DFT results

| Compound | Space group | Case | experiment | Theory | Remark | Highest optical phonon frequency at Γ [cm⁻¹] |
|---|---|---|---|---|---|---|
| PtAl4 intermetallic | I4/mmm | - | - | PET-OMAD-S (machine-learned potential) | without LO-TO splitting | 310 |
| barium arsenide (Ba2As) | I4/mmm | (100) biaxial strain, ε = +1.5% | - | MACE-MPA-0 (machine-learned potential) | without LO-TO splitting | 109 |
| In2Ga2AlP5 | R3m | - | - | PBEsol | without LO-TO splitting | 437 |
| YFeB2O6 | R-3 | - | - | HISS | not the ground state; without LO-TO splitting | 1291 |
| In4Al2PAs5 | P3m1 | - | - | PBEsol | without LO-TO splitting | 369 |
| barium calcium copper silicide (BaCaCu2Si2) | P-3m1 | - | - | MACE-MPA-0 (machine-learned potential) | without LO-TO splitting | 216 |
| beryllium zinc sulfide (BeZn3S4) | I-42m | - | - | PBEsol | without LO-TO splitting | 531 |
| alpha-Sr2VO4 | I4/mmm | +1.6% biaxial strain in the (100) plane | unstrained Sr2VO4 (I4/mmm): highest zone-centre phonon = 605 cm⁻¹ (polycrystal, 280 K, Lorentz fit to infrared reflectivity) | r2SCAN | without LO-TO splitting | 575 |
| titanium tungsten phosphide (TiWP2) | P-3m1 | - | - | optB88-vdW | without LO-TO splitting | 408 |
| Ca2AgCd intermetallic | Fm-3m | - | - | SevenNet-0 (machine-learned potential) | without LO-TO splitting | 157 |
| MgCdSi2As4 | I-4 | - | - | PET-MAD-S 1.6 (machine-learned potential) | without LO-TO splitting | 384 |
| scandium indium aluminum nitride (Sc2InAl3N6) | P3m1 | - | - | PET-MAD-S 1.6 (machine-learned potential) | without LO-TO splitting | 756 |
| AgCu2PS4 | Pmn21 | (001) biaxial strain, ε = +1.6% | - | r2SCAN | without LO-TO splitting | 492 |
| Ti5W3 intermetallic | P4/mmm | - | - | PET-OMAD-S (machine-learned potential) | without LO-TO splitting | 265 |
| Mg2Sc3Ag intermetallic | P4/mmm | - | - | PET-OMat-S (machine-learned potential) | without LO-TO splitting | 255 |
| yttrium scandium oxide (YScO4) | Cm | under an applied pressure of 3 GPa | - | r2SCAN | without LO-TO splitting | 933 |